{"compound": "tetragonal silver indium gallium sulfide (Ag2InGaS4)", "space_group": "I-4", "method": "GGA-PBE", "average electron effective mass [mₑ]": 0.11}
{"compound": "clinoenstatite (MgSiO3)", "space_group": "P21/c", "system": "+2.4% uniaxial strain along [100]", "method": "PET-OMat-S (machine-learned potential)", "mean atomic volume [Å³ per atom]": 10.9, "experimental value": "unstrained MgSiO3 (P21/c): volume = 10.39 Å³/atom (diffraction)"}
{"compound": "hexagonal lutetium sulfide (LuS)", "space_group": "P63/mmc", "method": "GGA-PBE", "enthalpy of formation [eV per atom]": -1.81, "experimental value": "LuS (Fm-3m): formation enthalpy = -416.6 kJ/mol (powder, 298 K, Knudsen effusion mass spectrometry with Gibbs-Duhem integration)"}
{"compound": "tetragonal Ru-Ni-Al compound RuNiAl2", "space_group": "P4/mmm", "method": "SevenNet-0 (machine-learned potential)", "mean atomic volume [Å³ per atom]": 13.0}
{"compound": "HfSeTe", "system": "isolated sheet, in-plane εxx = εyy = +1.2%", "method": "GGA-PBE", "electron affinity (EA) [eV]": 4.72}
{"compound": "L10 NiCu", "space_group": "P4/mmm", "method": "GGA-PBEsol", "calculated density [g/cc]": 9.403, "mean nearest-neighbour distance [Å]": 2.467, "cell length a [Å]": 2.467, "c lattice constant [Å]": 3.547, "average Cu-site bond length (12 nearest neighbors) [Å]": 2.481}
{"compound": "orthorhombic ZnHgPI", "space_group": "Pmm2", "method": "HSE06@PBE", "theoretical bandgap [eV]": 2.09}
{"compound": "rhombohedral LiBS2", "space_group": "R3m", "method": "PBE+D3(BJ)", "remark": "without LO-TO splitting", "highest optical phonon frequency at Γ [cm⁻¹]": 936}
{"compound": "monoclinic sodium lithium cadmium bromide (Na3Li3CdBr8)", "space_group": "C2/m", "system": "biaxial ε∥ = +0.75%, (100) plane", "method": "GGA-PBEsol", "elastic strain energy [meV per atom]": 0.351, "average in-plane normal stress (+ tensile, − compressive) [GPa]": 0.300}
{"compound": "cubic In4Sb3N", "space_group": "P-43m", "method": "DFT-LDA", "DOS near EF (about ±0.2 eV) [states/eV per atom]": 0.407}
{"compound": "monoclinic In2GeSiO7", "space_group": "Cm", "system": "biaxial ε∥ = +2.4%, (010) plane", "method": "SCAN", "theoretical lowest direct bandgap [eV]": 2.583}
{"compound": "tetragonal Ni-Cd compound NiCd4", "space_group": "I4/mmm", "method": "GGA-PBEsol", "theoretical bandgap [eV]": 0.00}
{"compound": "FeSi-type RuSi", "space_group": "P213", "system": "+1.5% biaxial strain in the (110) plane", "method": "GGA-PBEsol", "remark": "doubtful: the gap is so narrow that the bands may be crossed or inverted", "theoretical bandgap [eV]": 0.14, "experimental value": "unstrained RuSi (P213): band gap = 0.31 eV (activated resistivity)"}
{"compound": "rhombohedral In2PAs", "space_group": "R3m", "method": "HSE", "theoretical bandgap [eV]": 0.58}
{"compound": "rhombohedral ZnSiO3", "space_group": "R32", "system": "biaxial ε∥ = +2%, (0001) plane", "method": "HSE06@PBE", "theoretical bandgap [eV]": 4.56}
{"compound": "Fe3GeS4O", "space_group": "P-6m2", "system": "+2.4% biaxial strain in the (0001) plane, other dimensions held", "method": "GGA-PBE", "mean nearest-neighbour distance [Å]": 2.251, "shortest S–neighbor distance in the first coordination shell [Å]": 2.344, "maximum distance from S to its first-shell neighbors [Å]": 2.525}
{"compound": "orthorhombic MoW3S4Se4", "space_group": "Pmm2", "system": "biaxial ε∥ = +2%, (010) plane", "method": "HSE06@PBE", "theoretical lowest direct bandgap [eV]": 1.265}
{"compound": "hexagonal gold nickel oxide (AuNiO2)", "space_group": "P63/mmc", "method": "r²SCAN", "total magnetic moment per atom [μB/atom]": 0.25}
{"compound": "trigonal indium aluminum nitride (InAlN2)", "space_group": "P3m1", "system": "biaxial ε∥ = +1%, (0001) plane", "method": "GGA-PBEsol", "remark": "doubtful", "average ε∞": 6.372}
{"compound": "trigonal Sn3STe2", "space_group": "P-3m1", "system": "under uniaxial strain of +2% in the [0001] direction, other dimensions fixed", "method": "GGA-PBE", "theoretical bandgap [eV]": 0.00}
{"compound": "trigonal Hf4S5SeTe2", "space_group": "P3m1", "system": "at 2 GPa", "method": "r²SCAN", "DOS near EF (about ±0.4 eV) [states/eV per atom]": 0.345}
{"compound": "monoclinic cadmium mercury telluride (Cd3HgTe4)", "space_group": "Cm", "system": "biaxial ε∥ = -1.5%, (010) plane", "method": "PET-OMAD-S (machine-learned potential)", "mean atomic volume [Å³ per atom]": 33.9}
{"compound": "SrS", "space_group": "Fm-3m", "system": "on the lattice of SrSe", "method": "GGA-PBEsol", "mean nearest-neighbour distance [Å]": 3.095, "average S-site bond length (6 nearest neighbors) [Å]": 3.095}
{"compound": "cubic silver barium fluoride (AgBaF3)", "space_group": "Pm-3m", "method": "HSE06@PBE", "theoretical bandgap [eV]": 2.04}
{"compound": "monoclinic scandium aluminum nitride (Sc5AlN6)", "space_group": "C2/m", "method": "SevenNet-l3i5 (machine-learned potential)", "mean atomic volume [Å³ per atom]": 11.1}
{"compound": "rhombohedral Rh3Si2Se2", "space_group": "R-3m", "method": "SevenNet-l3i5 (machine-learned potential)", "K0 [GPa]": 119}
{"compound": "monoclinic Ge3Cl8", "space_group": "P21/c", "method": "rev-vdW-DF2", "enthalpy of formation [eV per atom]": -0.87}
{"compound": "CaMn2As2", "space_group": "P-3m1", "method": "revPBE", "remark": "doubtful", "DOS near EF (about ±0.2 eV) [states/eV per atom]": 0.225}
{"compound": "tetragonal WGeSi", "space_group": "I4mm", "system": "-3.6% uniaxial deformation along [110]", "method": "PET-OMat-S (machine-learned potential)", "elastic strain energy [meV per atom]": 24.76, "uniaxial stress (tension positive) [GPa]": -15.64}
{"compound": "orthorhombic CoLaO2Se", "space_group": "Pmm2", "system": "same cell size and shape as LaCoO2S", "method": "r²SCAN", "DOS near EF (about ±0.2 eV) [states/eV per atom]": 0.461}
{"compound": "β-Pd3Mg", "method": "CHGNet 0.3.0 (machine-learned potential)", "mean atomic volume [Å³ per atom]": 15.7}
{"compound": "cubic zirconium selenide (ZrSe2)", "space_group": "Fm-3m", "method": "RPBE", "⟨vF⟩ [10⁵ m/s]": 3.206}